Computed values

At the DFT-r2SCAN level, CaIn6Sn2 (P-3m1) (remark: metallic, and in good metals electrons carry most of the heat) shows a B/G of 5.30, a speed of longitudinal sound waves of 2.84 km/s, a transverse sound velocity of 1.10 km/s, a Debye-averaged speed of sound of 1.25 km/s, a characteristic Debye temperature Θ of 124 K and an amorphous limit of the lattice thermal conductivity of 0.31 W/(m K).
According to r2SCAN+rVV10, AgPdSbSe3 (P2_12_12_1) has a B/G of 3.06, a speed of longitudinal sound waves of 2.82 km/s, a transverse sound velocity of 1.34 km/s, a Debye-averaged speed of sound of 1.51 km/s, a characteristic Debye temperature Θ of 157 K and an amorphous limit of the lattice thermal conductivity of 0.37 W/(m K).
According to DFT-r2SCAN, LaPt2In3 (P6/mmm) (remark: metallic, and in good metals electrons carry most of the heat) has a B/G of 2.54, a speed of longitudinal sound waves of 3.84 km/s, a transverse sound velocity of 1.95 km/s, a Debye-averaged speed of sound of 2.19 km/s, a characteristic Debye temperature Θ of 232 K and an amorphous limit of the lattice thermal conductivity of 0.55 W/(m K).
According to DFT-r2SCAN, SrPdAuGe2 (I-4m2) (remark: metallic, and in good metals electrons carry most of the heat) has a B/G of 2.66, a speed of longitudinal sound waves of 3.81 km/s, a transverse sound velocity of 1.90 km/s, a Debye-averaged speed of sound of 2.14 km/s, a characteristic Debye temperature Θ of 232 K and an amorphous limit of the lattice thermal conductivity of 0.56 W/(m K).
At the r2SCAN+rVV10 level, C14H14CuN8O12 (P-1) shows a B/G of 2.59, a speed of longitudinal sound waves of 4.32 km/s, a transverse sound velocity of 2.18 km/s, a Debye-averaged speed of sound of 2.45 km/s, a characteristic Debye temperature Θ of 345 K and an amorphous limit of the lattice thermal conductivity of 1.1 W/(m K).
At the DFT-r2SCAN level, Y3Pt12Al (P4/mmm) (remark: metallic, and in good metals electrons carry most of the heat) shows a B/G of 2.69, a speed of longitudinal sound waves of 4.23 km/s, a transverse sound velocity of 2.11 km/s, a Debye-averaged speed of sound of 2.37 km/s, a characteristic Debye temperature Θ of 276 K and an amorphous limit of the lattice thermal conductivity of 0.72 W/(m K).
At the r2SCAN+rVV10 level, Sr2ScInTe5 (Cmc21) shows a B/G of 1.89, a speed of longitudinal sound waves of 3.34 km/s, a transverse sound velocity of 1.86 km/s, a Debye-averaged speed of sound of 2.07 km/s, a characteristic Debye temperature Θ of 193 K and an amorphous limit of the lattice thermal conductivity of 0.38 W/(m K).
According to r2SCAN+rVV10, BaAs2 (Pc) has a B/G of 1.82, a speed of longitudinal sound waves of 3.50 km/s, a transverse sound velocity of 1.97 km/s, a Debye-averaged speed of sound of 2.19 km/s, a characteristic Debye temperature Θ of 211 K and an amorphous limit of the lattice thermal conductivity of 0.43 W/(m K).
According to DFT-r2SCAN, Hf2Ga3 (Fdd2) (remark: metallic, and in good metals electrons carry most of the heat) has a B/G of 1.76, a speed of longitudinal sound waves of 4.58 km/s, a transverse sound velocity of 2.60 km/s, a Debye-averaged speed of sound of 2.89 km/s, a characteristic Debye temperature Θ of 333 K and an amorphous limit of the lattice thermal conductivity of 0.81 W/(m K).
According to DFT-r2SCAN, Sr2TbCu2GaO7 (Ima2) has a B/G of 1.98, a speed of longitudinal sound waves of 5.80 km/s, a transverse sound velocity of 3.19 km/s, a Debye-averaged speed of sound of 3.55 km/s, a characteristic Debye temperature Θ of 450 K and an amorphous limit of the lattice thermal conductivity of 1.2 W/(m K).
According to r2SCAN+U, FeHfSbO6 (P42nm) has a B/G of 2.05, a speed of longitudinal sound waves of 6.97 km/s, a transverse sound velocity of 3.79 km/s, a Debye-averaged speed of sound of 4.23 km/s, a characteristic Debye temperature Θ of 556 K and an amorphous limit of the lattice thermal conductivity of 1.6 W/(m K).
According to r2SCAN+rVV10, La4SnBiSe2 (P2/m) (remark: metallic, and in good metals electrons carry most of the heat) has a B/G of 1.78, a speed of longitudinal sound waves of 3.94 km/s, a transverse sound velocity of 2.23 km/s, a Debye-averaged speed of sound of 2.48 km/s, a characteristic Debye temperature Θ of 233 K and an amorphous limit of the lattice thermal conductivity of 0.46 W/(m K).
At the DFT-r2SCAN level, Sr3Ni2In3 (C2/m) (remark: metallic, and in good metals electrons carry most of the heat) shows a B/G of 1.92, a speed of longitudinal sound waves of 3.45 km/s, a transverse sound velocity of 1.91 km/s, a Debye-averaged speed of sound of 2.13 km/s, a characteristic Debye temperature Θ of 211 K and an amorphous limit of the lattice thermal conductivity of 0.45 W/(m K).
At the DFT-r2SCAN level, RbHTeOF4 (C2/c) shows a B/G of 2.10, a speed of longitudinal sound waves of 2.82 km/s, a transverse sound velocity of 1.52 km/s, a Debye-averaged speed of sound of 1.70 km/s, a characteristic Debye temperature Θ of 199 K and an amorphous limit of the lattice thermal conductivity of 0.50 W/(m K).
According to DFT-r2SCAN, Y5CSe4 (I4/m) (remark: metallic, and in good metals electrons carry most of the heat) has a B/G of 1.64, a speed of longitudinal sound waves of 5.13 km/s, a transverse sound velocity of 2.97 km/s, a Debye-averaged speed of sound of 3.30 km/s, a characteristic Debye temperature Θ of 347 K and an amorphous limit of the lattice thermal conductivity of 0.77 W/(m K).
According to DFT-r2SCAN, Y3Pd2Zn (P-3m1) (remark: metallic, and in good metals electrons carry most of the heat) has a B/G of 2.70, a speed of longitudinal sound waves of 4.29 km/s, a transverse sound velocity of 2.13 km/s, a Debye-averaged speed of sound of 2.40 km/s, a characteristic Debye temperature Θ of 255 K and an amorphous limit of the lattice thermal conductivity of 0.61 W/(m K).
At the r2SCAN+rVV10 level, BaAg2SnSe4 (I222) shows a B/G of 2.46, a speed of longitudinal sound waves of 3.12 km/s, a transverse sound velocity of 1.60 km/s, a Debye-averaged speed of sound of 1.80 km/s, a characteristic Debye temperature Θ of 176 K and an amorphous limit of the lattice thermal conductivity of 0.38 W/(m K). In experiments on it, the longitudinal speed of sound is 2736 m/s, or 2.736 km/s, the transverse speed of sound is 1444 m/s and the Debye temperature is 160 K (polycrystal, calorimetric, Cp/T against T^2).
At the DFT-r2SCAN level, Ca2RhZn (Amm2) (remark: metallic, and in good metals electrons carry most of the heat) shows a B/G of 1.88, a speed of longitudinal sound waves of 4.16 km/s, a transverse sound velocity of 2.32 km/s, a Debye-averaged speed of sound of 2.59 km/s, a characteristic Debye temperature Θ of 267 K and an amorphous limit of the lattice thermal conductivity of 0.59 W/(m K).
According to DFT-r2SCAN, Ca4Al5 (P6_3/mmc) (remark: metallic, and in good metals electrons carry most of the heat) has a B/G of 1.60, a speed of longitudinal sound waves of 6.08 km/s, a transverse sound velocity of 3.55 km/s, a Debye-averaged speed of sound of 3.94 km/s, a characteristic Debye temperature Θ of 400 K and an amorphous limit of the lattice thermal conductivity of 0.85 W/(m K).
At the r2SCAN+rVV10 level, SrLaAgTe2S (Cmcm) shows a B/G of 1.77, a speed of longitudinal sound waves of 3.73 km/s, a transverse sound velocity of 2.12 km/s, a Debye-averaged speed of sound of 2.35 km/s, a characteristic Debye temperature Θ of 227 K and an amorphous limit of the lattice thermal conductivity of 0.47 W/(m K).
According to DFT-r2SCAN, BaSiN2 (Cmce) has a B/G of 2.53, a speed of longitudinal sound waves of 5.46 km/s, a transverse sound velocity of 2.78 km/s, a Debye-averaged speed of sound of 3.11 km/s, a characteristic Debye temperature Θ of 374 K and an amorphous limit of the lattice thermal conductivity of 1.0 W/(m K).
At the DFT-r2SCAN level, SrIrPdAl2 (P4/nmm) (remark: metallic, and in good metals electrons carry most of the heat) shows a B/G of 3.99, a speed of longitudinal sound waves of 4.30 km/s, a transverse sound velocity of 1.86 km/s, a Debye-averaged speed of sound of 2.10 km/s, a characteristic Debye temperature Θ of 233 K and an amorphous limit of the lattice thermal conductivity of 0.62 W/(m K).
At the r2SCAN+U level, Co2Mn3Ti(PO4)6 (P1) shows a B/G of 2.73, a speed of longitudinal sound waves of 7.70 km/s, a transverse sound velocity of 3.82 km/s, a Debye-averaged speed of sound of 4.29 km/s, a characteristic Debye temperature Θ of 559 K and an amorphous limit of the lattice thermal conductivity of 1.6 W/(m K).
At the r2SCAN+rVV10 level, MgIn4Bi2 (Cmmm) (remark: metallic, and in good metals electrons carry most of the heat) shows a B/G of 5.09, a speed of longitudinal sound waves of 2.50 km/s, a transverse sound velocity of 0.98 km/s, a Debye-averaged speed of sound of 1.12 km/s, a characteristic Debye temperature Θ of 109 K and an amorphous limit of the lattice thermal conductivity of 0.27 W/(m K).
At the DFT-r2SCAN level, Ba6PdAg5 (Cmmm) (remark: metallic, and in good metals electrons carry most of the heat) shows a B/G of 2.33, a speed of longitudinal sound waves of 2.65 km/s, a transverse sound velocity of 1.38 km/s, a Debye-averaged speed of sound of 1.55 km/s, a characteristic Debye temperature Θ of 144 K and an amorphous limit of the lattice thermal conductivity of 0.29 W/(m K).
At the DFT-r2SCAN level, Ca2Ir (I4/mcm) (remark: metallic, and in good metals electrons carry most of the heat) shows a B/G of 2.08, a speed of longitudinal sound waves of 3.92 km/s, a transverse sound velocity of 2.12 km/s, a Debye-averaged speed of sound of 2.36 km/s, a characteristic Debye temperature Θ of 240 K and an amorphous limit of the lattice thermal conductivity of 0.53 W/(m K).
At the DFT-r2SCAN level, Hf3TiFe8 (R3m) (remark: metallic, and in good metals electrons carry most of the heat) shows a B/G of 1.59, a speed of longitudinal sound waves of 5.26 km/s, a transverse sound velocity of 3.08 km/s, a Debye-averaged speed of sound of 3.41 km/s, a characteristic Debye temperature Θ of 419 K and an amorphous limit of the lattice thermal conductivity of 1.1 W/(m K).
According to DFT-r2SCAN, MgAg4Zn2Ga2 (C2/m) (remark: metallic, and in good metals electrons carry most of the heat) has a B/G of 4.12, a speed of longitudinal sound waves of 3.69 km/s, a transverse sound velocity of 1.58 km/s, a Debye-averaged speed of sound of 1.79 km/s, a characteristic Debye temperature Θ of 209 K and an amorphous limit of the lattice thermal conductivity of 0.59 W/(m K).
According to r2SCAN+rVV10, CsYbSe2 (P63/mmc) has a B/G of 1.89, a speed of longitudinal sound waves of 3.23 km/s, a transverse sound velocity of 1.80 km/s, a Debye-averaged speed of sound of 2.00 km/s, a characteristic Debye temperature Θ of 189 K and an amorphous limit of the lattice thermal conductivity of 0.38 W/(m K).
At the r2SCAN+U level, CuCo2F9 (C2) shows a B/G of 2.17, a speed of longitudinal sound waves of 6.82 km/s, a transverse sound velocity of 3.64 km/s, a Debye-averaged speed of sound of 4.07 km/s, a characteristic Debye temperature Θ of 509 K and an amorphous limit of the lattice thermal conductivity of 1.4 W/(m K).
According to DFT-r2SCAN, RhPd2Zn3 (P4/mmm) (remark: metallic, and in good metals electrons carry most of the heat) has a B/G of 2.88, a speed of longitudinal sound waves of 4.93 km/s, a transverse sound velocity of 2.40 km/s, a Debye-averaged speed of sound of 2.70 km/s, a characteristic Debye temperature Θ of 336 K and an amorphous limit of the lattice thermal conductivity of 0.95 W/(m K).
According to DFT-r2SCAN, MnPd8Te2 (C2/m) (remark: metallic, and in good metals electrons carry most of the heat) has a B/G of 3.52, a speed of longitudinal sound waves of 3.82 km/s, a transverse sound velocity of 1.73 km/s, a Debye-averaged speed of sound of 1.96 km/s, a characteristic Debye temperature Θ of 227 K and an amorphous limit of the lattice thermal conductivity of 0.62 W/(m K).